First-principles data

Task: estimate the PET-OMAD-S (machine-learned potential) result for monoclinic ordered TiTa0.5Nb0.5Cu4 (No. 12) ((010) biaxial strain, ε = -2%).
Answer: minimum optical phonon frequency ω_min at the Γ point (imaginary modes negative) 77.91 cm^-1

Q: What does hybrid DFT (HSE06) give for CsAgAlF6 (C2)?
A: The minimum optical phonon frequency ω_min at the Γ point (imaginary modes negative) is -42.01 cm^-1.

Q: What does DFT-PBEsol give for M'-LuTaO4 (No. 13)?
A: The minimum optical phonon frequency ω_min at the Γ point (imaginary modes negative) is 99.46 cm^-1, the mean clamped-ion dielectric constant is 4.807 and the polarization-averaged long-wavelength refractive index is 2.192.
When LuTaO4 (P2/c) is measured, the electronic permittivity is 4.18 (M'-type fergusonite, P2/a, ceramic, 300 K, infrared reflectivity fit).

Q: What does DFT-PBEsol give for CdBe4SSe4 (I-4m2)?
A: The minimum optical phonon frequency ω_min at the Γ point (imaginary modes negative) is 48.70 cm^-1, the mean clamped-ion dielectric constant is 6.395, the polarization-averaged long-wavelength refractive index is 2.529 and the ne − no is 0.050.

Q: What does DFT-PBEsol give for tetragonal NbZn2Ga (No. 123)?
A: The minimum optical phonon frequency ω_min at the Γ point (imaginary modes negative) is 149.9 cm^-1, the basal-plane resistivity due to electron-phonon scattering at room temperature is 6.655 μΩ·cm, the phonon contribution to the c-axis resistivity at room temperature is 7.424 μΩ·cm, the dimensionless electron–phonon coupling λel-ph is 0.140 and the electron mean free path at room temperature is 25.29 nm.

Q: What does DFT (r2SCAN) give for tetragonal ordered CdS0.75Se0.25 (No. 139) (uniaxial [100] strain of +2%, laterally clamped)?
A: The minimum optical phonon frequency ω_min at the Γ point (imaginary modes negative) is 40.34 cm^-1.

Q: What does hybrid DFT (HSE06) give for cubic SrMg4Sc (No. 216) (uniaxial [110] strain of +0.8%)?
A: The minimum optical phonon frequency ω_min at the Γ point (imaginary modes negative) is 115.1 cm^-1.

Task: estimate the DFT (r2SCAN) result for tetragonal PdPtAgGa (No. 139) (+2% biaxial strain parallel to (001), zero out-of-plane strain).
Answer: minimum optical phonon frequency ω_min at the Γ point (imaginary modes negative) 70.38 cm^-1

Q: What does DFT-PBEsol give for cubic NaNbF6 (No. 225)?
A: The minimum optical phonon frequency ω_min at the Γ point (imaginary modes negative) is 16.63 cm^-1.

Q: What does rVV10 give for orthorhombic SnO (No. 31) ((001) biaxial strain, ε = -2%)?
A: The minimum optical phonon frequency ω_min at the Γ point (imaginary modes negative) is 94.32 cm^-1.

Q: What does PET-MAD-S 1.6 (machine-learned potential) give for orthorhombic Zr2AgGa (No. 25) (remark: doubtful)?
A: The minimum optical phonon frequency ω_min at the Γ point (imaginary modes negative) is 15.89 cm^-1.

Task: estimate the DFT-PBEsol result for rhombohedral ordered CdSe0.4Te0.6 (No. 160).
Answer: minimum optical phonon frequency ω_min at the Γ point (imaginary modes negative) 19.19 cm^-1, average κL at room temperature 3.892 W/m-K, in-plane (⊥ c) lattice thermal conductivity at room temperature 3.981 W/m-K, c-axis lattice thermal conductivity at room temperature 3.713 W/m-K and isotropic average of the lattice thermal conductivity tensor at room temperature in the absence of isotopic disorder 3.941 W/m-K

Q: What does DFT (r2SCAN) give for orthorhombic Zr2PtAl3 (No. 65)?
A: The minimum optical phonon frequency ω_min at the Γ point (imaginary modes negative) is 92.49 cm^-1.

Task: estimate the PET-OMat-S (machine-learned potential) result for SbRh3 (Pm-3m) (-2.4% biaxial strain in the (001) plane).
Answer: minimum optical phonon frequency ω_min at the Γ point (imaginary modes negative) 112.9 cm^-1

Task: estimate the DFT-PBEsol result for monoclinic YCuSe2 (No. 10).
Answer: minimum optical phonon frequency ω_min at the Γ point (imaginary modes negative) 73.53 cm^-1

Task: estimate the CHGNet 0.3.0 (machine-learned potential) result for monoclinic HfTaSi2O7 (No. 5).
Answer: minimum optical phonon frequency ω_min at the Γ point (imaginary modes negative) -57.46 cm^-1

Task: estimate the DFT-PBEsol result for phi-AgIn2 ((001) biaxial strain, ε = -3%).
Answer: minimum optical phonon frequency ω_min at the Γ point (imaginary modes negative) 51.82 cm^-1

Task: estimate the DFT-PBEsol result for NbTi3C4 (Pmmm).
Answer: minimum optical phonon frequency ω_min at the Γ point (imaginary modes negative) 205.8 cm^-1, dimensionless electron–phonon coupling λel-ph 0.405 and electron mean free path at room temperature 8.367 nm

Q: What does hybrid DFT (HSE06) give for PdAuPtSn2 (P3m1) (on the lattice of PdAuNiSn2)?
A: The minimum optical phonon frequency ω_min at the Γ point (imaginary modes negative) is 52.19 cm^-1.

Q: What does DFT-PBEsol give for hexagonal SrAgBi (No. 187)?
A: The minimum optical phonon frequency ω_min at the Γ point (imaginary modes negative) is 26.19 cm^-1.

Task: estimate the HSE12s result for cubic Cs2LiIrCl6 (No. 225).
Answer: minimum optical phonon frequency ω_min at the Γ point (imaginary modes negative) -79.37 cm^-1

Q: What does DFT-PBEsol give for cubic ErPtP (No. 216)?
A: The minimum optical phonon frequency ω_min at the Γ point (imaginary modes negative) is 118.2 cm^-1.

Q: What does DFT (r2SCAN) give for cubic HgTe (No. 216) (uniaxial [111] strain of +2%, laterally clamped)?
A: The minimum optical phonon frequency ω_min at the Γ point (imaginary modes negative) is 93.80 cm^-1.

Q: What does BEEF-vdW give for cubic MgTaZn2 (No. 225)?
A: The minimum optical phonon frequency ω_min at the Γ point (imaginary modes negative) is 143.2 cm^-1.